Formula; Symmetry; System; Theory; Cell volume per atom [Å^3/atom]; measured
TaNb2VO10; Pm; +1.2% uniaxial strain along [010]; PET-OMat-S+D3(BJ) (machine-learned potential); 13.9; -
cubic diamond (carbon); -; pressurized to 4 GPa; LCBOP (force field); 5.6; C (Fd-3m) at ambient pressure: volume = 5.67 Å³/atom (diffraction)
Cu3Ca2Ba2HgO8; P4/mmm; +0.8% uniaxial strain parallel to [100]; PBEsol; 14.6; -
In4P3As; Amm2; -; LDA; 25.3; -
HfMnRbF7; Cmcm; -; PBE+U; 15.7; -
normal spinel dimagnesium titanate; Fd-3m; pressurized to 5 GPa; PBE; 10.5; -
AlZr3Ta2; R32; -; PBEsol; 19.5; -
gamma-cuprous iodide; F-43m; +2% isotropic strain within the (111) plane; GFN1-xTB (tight binding); 30.4; unstrained CuI (F-43m): volume = 27.74 Å³/atom (diffraction)
WGeO4; Pnna; -; PET-OMat-S (machine-learned potential); 13.7; -
trigonal elemental selenium; P3221; -0.5% isotropic strain within the (0001) plane; vdW-DF-cx; 25.2; unstrained Se (P3221): volume = 27.10 Å³/atom (diffraction)
TiNbSi2; Cmmm; +2.4% biaxial strain in the (001) plane; PBE; 15.8; -
TiPdSi2; Pmc21; -0.5% biaxial strain in the (100) plane; PET-OMat-S (machine-learned potential); 14.9; -